crystal; symmetry; case; theory; remark; static dielectric constant; experiment
PdFr2H6; Fm-3m; under an applied pressure of 1 GPa; r²SCAN; -; 5.4; -
scheelite-type lanthanum arsenate; -; under an applied pressure of 1.5 GPa; r2SCAN+D3(BJ)-ATM; -; 14.1; -
Cd3MgTe3S; Cm; -; PBEsol; doubtful; 10.5; -
perovskite lanthanum indate; -; uniaxial [100] strain of -1.5%; PBEsol; -; 26.5; unstrained LaInO3 (orthorhombic perovskite, Pnma): static permittivity = 23.7 (single crystal)